Task: estimate the LAK result for LuBiC3N6 in R3 (+2% isotropic strain within the (0001) plane).
Answer: CBM effective mass 1.20 mₑ

Task: estimate the DFT (PBEsol) result for Zr3Ni3Al2Ga in Amm2 (using the Zr3Pt3Al2Ga cell parameters).
Answer: density of states N(E) averaged over approximately EF ± 0.2 eV 0.546 states/eV per atom

Q: What does PET-OMat-S (machine-learned potential) give for Mn2Ga2Si in P-3m1 (-2% isotropic strain within the (0001) plane)?
A: The cell volume per atom is 14.0 Å³/atom.

Task: estimate the r2SCAN meta-GGA result for Cs2AuBi in Cmcm.
Answer: cell volume per atom 44.7 Å³/atom

Experimentally, unstrained LiO (P63/mmc) has an optical gap of 3.0 eV (powder, 295 K, UV/Vis diffuse reflectance).
Task: estimate the AM05 result for hexagonal LiO (uniaxially strained by -0.75% along [1-100]).
Answer: calculated E_gap 2.31 eV

Q: What does DFT (PBEsol) give for ordered Ga0.5Al0.5N in Pmm2?
A: The cell volume per atom is 10.9 Å³/atom.

Q: What does WC give for ZrAgGa in P-62m?
A: The density of states N(E) averaged over approximately EF ± 0.2 eV is 0.363 states/eV per atom.

Q: What does DFT-LDA give for KB6 in Pm-3m?
A: The cell volume per atom is 10.3 Å³/atom.

Task: estimate the SOGGA result for In4GaAsSb4 in Imm2 (-1.6% biaxial strain in the (001) plane).
Answer: calculated E_gap 0.00 eV

Q: What does SevenNet-l3i5 (machine-learned potential) give for Cs3NaO8 in C2/m (remark: without LO-TO splitting)?
A: The highest optical phonon frequency at Γ is 1159 cm⁻¹.

Task: estimate the HISS result for VWS3Se in P3m1 (at p = 6 GPa).
Answer: calculated E_gap 0.00 eV

Q: What does PBEsol+SOC give for MgTaAg6 in P4/mmm (on the lattice of MgTaPd6)?
A: The calculated E_gap is 0.00 eV.

Task: estimate the HSE06 hybrid DFT result for NaS in Cmce (applied [100]–[010] shear of +1.5%).
Answer: calculated E_gap 2.91 eV

Q: What does MACE-MPA-0 (machine-learned potential) give for K2HfRuO6 in Fm-3m?
A: The cell volume per atom is 13.1 Å³/atom.

Q: What does HSE06 hybrid DFT give for a sheet of CdBr2 (+1% uniaxial strain in its plane, at right angles to a shortest lattice vector)?
A: The EA is 3.73 eV.

Task: estimate the SCAN result for Ni5In2Sn in I4/mmm (remark: doubtful: it includes the strain energy of another functional's geometry).
Answer: E_form -0.01 eV/atom